According to r2SCAN+D3(BJ)-ATM+SOC, TaWSSe3 (P-3m1) (pressure: 6 GPa) has a cell volume per atom of 19 A^3/atom.
At the PET-OMat-S (machine-learned potential) level, LaCu3As2 (P-3m1) shows a cell volume per atom of 18 A^3/atom.
According to HSE06, Al2Ga3N3As2 (C2) (+3% (001) biaxial strain) has a cell volume per atom of 15 A^3/atom.
According to rVV10, Sn3MgO4 (Amm2) has a cell volume per atom of 18 A^3/atom.
At the r²SCAN level, NbSn3S5Se3 (Cm) (pressure: 0.5 GPa) shows a cell volume per atom of 24 A^3/atom.
At the MACE-MPA-0 (machine-learned potential) level, YbHg2P2 (P-3m1) shows a cell volume per atom of 23 A^3/atom.
According to r²SCAN, Rh3Pt4 (Immm) has a cell volume per atom of 15 A^3/atom.
At the r²SCAN level, C13H11Br2N2Sb (Cm) (pressure: 2 GPa) (remark: doubtful: two programs disagree under PBEsol) shows a cell volume per atom of 11 A^3/atom. Experimentally, C13H11Br2N2Sb (Cm) at ambient pressure has a volume of 12.23 Å³/atom (120 K, diffraction).